Calculations on Al3WTi2 (P2/m) with N12 yield a volume per atom of 15.5 Å³/atom. With DFT-HSE06, we obtain for Sc2FeCuCo4C2 (I4/mmm) a volume per atom of 10.9 Å³/atom. Calculations on SiTeS (I212121) with DFT-r2SCAN yield a volume per atom of 28.7 Å³/atom. With DFT-PBEsol, we obtain for K4OBrI (I4mm) a volume per atom of 32.3 Å³/atom. Calculations on As2Se3 (P-3m1) (pressurized to 1 GPa) with r2SCAN+rVV10 yield a volume per atom of 22.8 Å³/atom. Experiment gives As2Se3 (P21/c) at ambient pressure a volume of 25.62 Å³/atom (diffraction). With HSEsol, we obtain for Ga3Fe2Ti3 (P-62m) a volume per atom of 13.8 Å³/atom. Calculations on Nb4N5 (I4/m) (+1.5% uniaxial strain along [100]) with HSEsol yield a volume per atom of 11.0 Å³/atom. In experiments on unstrained Nb4N5 (I4/m), the volume is 11.28 Å³/atom (diffraction). With AM05, we obtain for HgBeZn2S2Se2 (P2) a volume per atom of 20.9 Å³/atom. Calculations on GaTa2C (R-3m) with DFT-PBEsol yield a volume per atom of 14.2 Å³/atom. Calculations on SnCaS2 (P4/mmm) with DFT-r2SCAN yield a volume per atom of 23.9 Å³/atom. With OFR2, we obtain for ordered CaS0.2Se0.8 (Immm) a volume per atom of 24.7 Å³/atom. With DFT-PBEsol, we obtain for Sr2Pt3Sn (R-3m) a volume per atom of 20.8 Å³/atom. Calculations on GeS2 (I41/amd) with DFT-PBEsol yield a volume per atom of 20.6 Å³/atom. When GeS2 (I-42d) is measured, the volume is 22.88 Å³/atom (diffraction). Calculations on ZnW2Si3 (P4mm) with PET-OMat-S (machine-learned potential) yield a volume per atom of 14.1 Å³/atom. With TPSS, we obtain for AlB2-type HfB2 (P6/mmm) (+3% uniaxial strain along [11-20]) a volume per atom of 10.0 Å³/atom. Experimentally, unstrained HfB2 (P6/mmm) has a volume of 9.90 Å³/atom (diffraction). Calculations on Ba2BiSbO6 (R-3) (+2% biaxial strain in the (0001) plane) with PBEsol+D3(BJ) yield a volume per atom of 15.9 Å³/atom. Measurements on unstrained Ba2BiSbO6 (R-3) find a volume of 15.66 Å³/atom (diffraction). With DFT-HSE06, we obtain for ordered FeSi0.25Ge0.75 (Im-3m) a volume per atom of 11.1 Å³/atom. Calculations on Ag2SrSe2 (P-3m1) with rSCAN yield a volume per atom of 24.9 Å³/atom. With DFT-PBEsol, we obtain for AgKC2 (P42/mmc) a volume per atom of 24.5 Å³/atom. Calculations on HfLi2Ca2Se5 (C2/m) with DFT-HSE06 yield a volume per atom of 22.7 Å³/atom. Calculations on In2SrP2 (R-3m) with CAM-B3LYP yield a volume per atom of 26.5 Å³/atom. Measurements on In2SrP2 (P63/mmc) find a volume of 25.86 Å³/atom (90 K, diffraction). Calculations on Ru2LaP2 (I4/mmm) with DFT-PBEsol yield a volume per atom of 17.1 Å³/atom. With r2SCAN+SOC, we obtain for InB4P5 (R3m) a volume per atom of 14.3 Å³/atom. Calculations on rock-salt MgO (+0.5% uniaxial deformation along [111]) with WC yield a volume per atom of 9.4 Å³/atom. Measurements on unstrained MgO (Fm-3m) find a volume of 9.35 Å³/atom (300 K, diffraction).